Computed values

At the HISS+SOC level, CdKSbCl$_6$ (P312, no. 149) (-2% equibiaxial strain in (0001)) (remark: without LO-TO splitting) shows a highest Γ-point phonon frequency of 260 cm-1.

At the r2SCAN level, the barium aluminum gallium telluride BaAlGaTe$_4$ (P$\bar{4}$2m, no. 111) (remark: without LO-TO splitting) shows a highest Γ-point phonon frequency of 331 cm-1.

At the PBEsol level, ordered MgS$_{0.2}$Te$_{0.8}$ (I$\bar{4}$, no. 82) (remark: without LO-TO splitting) shows a highest Γ-point phonon frequency of 308 cm-1.

At the HSE06 level, Hf$_2$Co$_3$Al intermetallic (R$\bar{3}$m, no. 166) (remark: without LO-TO splitting) shows a highest Γ-point phonon frequency of 449 cm-1.

According to PBEsol, ordered Ta$_{0.5}$Nb$_{0.5}$Al$_3$ (P4/mmm, no. 123) (lattice fixed to that of TaNbW$_6$) (remark: without LO-TO splitting) has a highest Γ-point phonon frequency of 295 cm-1.

According to BLYP, SnCdAsSb (R3m, no. 160) (remark: without LO-TO splitting) has a highest Γ-point phonon frequency of 197 cm-1.

At the HSE06 level, SrMgAu2Ga2 (P-3m1) (remark: without LO-TO splitting) shows a highest Γ-point phonon frequency of 222 cm-1.

At the PBEsol level, delafossite AlAgO$_2$ (R$\bar{3}$m, no. 166) (remark: without LO-TO splitting) shows a highest Γ-point phonon frequency of 695 cm-1. In the lab, it shows a highest zone-centre phonon of 711 cm⁻¹ (3-layer polytype, powder, Raman).

At the r2SCAN level, ilmenite-type ZnSiO$_3$ (R$\bar{3}$, no. 148) (uniaxially strained by -2.25% along [1$\bar{1}$00]) (remark: without LO-TO splitting) shows a highest Γ-point phonon frequency of 813 cm-1.

At the SG4 level, β-GaCo (uniaxially strained by +1% along [001]) (remark: without LO-TO splitting) shows a highest Γ-point phonon frequency of 249 cm-1.

At the PET-OMat-S (machine-learned potential) level, the manganese silicide Mn$_3$Si (Fm$\bar{3}$m, no. 225) (-3.6% strain along the [001] axis, no transverse cell relaxation) (remark: without LO-TO splitting) shows a highest Γ-point phonon frequency of 382 cm-1.

According to rVV10, the nickel rhenium oxide NiRe$_2$O$_8$ (P$\bar{3}$m1, no. 164) (+2% equibiaxial strain in (0001)) (remark: without LO-TO splitting) has a highest Γ-point phonon frequency of 969 cm-1.

At the HSE06 level, CuSiAsO (R3m, no. 160) (remark: without LO-TO splitting) shows a highest Γ-point phonon frequency of 960 cm-1.

According to HSE06, VFe4AlSi2 (R-3m) (remark: without LO-TO splitting) has a highest Γ-point phonon frequency of 407 cm-1.

At the r2SCAN level, L12 Cu$_3$Pd (Pm$\bar{3}$m, no. 221) (at 4.5 gigapascals) (remark: without LO-TO splitting) shows a highest Γ-point phonon frequency of 258 cm-1.

According to r2SCAN, Cu2GeTe3 (Imm2) (-2.25% uniaxial strain along [001], other dimensions held) (remark: without LO-TO splitting) has a highest Γ-point phonon frequency of 225 cm-1.

According to PBEsol, Co$_2$NiAl intermetallic (P4/mmm, no. 123) (uniaxially strained by -1% along [110]) (remark: without LO-TO splitting) has a highest Γ-point phonon frequency of 368 cm-1.

At the MACE-MPA-0 (machine-learned potential) level, PtCu$_2$In intermetallic (P4/mmm, no. 123) (remark: without LO-TO splitting) shows a highest Γ-point phonon frequency of 187 cm-1.

According to SOGGA, RuCo$_2$Ga intermetallic (Fm$\bar{3}$m, no. 225) (lattice fixed to that of FeCo$_2$Ga) (remark: without LO-TO splitting) has a highest Γ-point phonon frequency of 280 cm-1.

According to PBEsol, InGa3P2As2 (R3m) (+1.12% shear strain between [0001] and [1-100]) (remark: without LO-TO splitting) has a highest Γ-point phonon frequency of 357 cm-1.

According to r2SCAN, Co$_3$NiRu$_4$ intermetallic (Im$\bar{3}$m, no. 229) (remark: without LO-TO splitting) has a highest Γ-point phonon frequency of 278 cm-1.

According to PET-OMAD-S (machine-learned potential), the lead magnesium tin sulfide Pb$_2$MgSnS$_4$ (P2/m, no. 10) (lattice fixed to that of Pb$_2$MgSnSe$_4$) (remark: without LO-TO splitting) has a highest Γ-point phonon frequency of 227 cm-1.

At the r2SCAN level, ZnCu$_2$GeTe$_3$S (Cm, no. 8) (uniaxially strained by +2.4% along [010]) (remark: without LO-TO splitting) shows a highest Γ-point phonon frequency of 300 cm-1.

At the PET-OMAD-S (machine-learned potential) level, Sr$_3$Ga$_2$SnPb intermetallic (Imm2, no. 44) (remark: without LO-TO splitting) shows a highest Γ-point phonon frequency of 245 cm-1.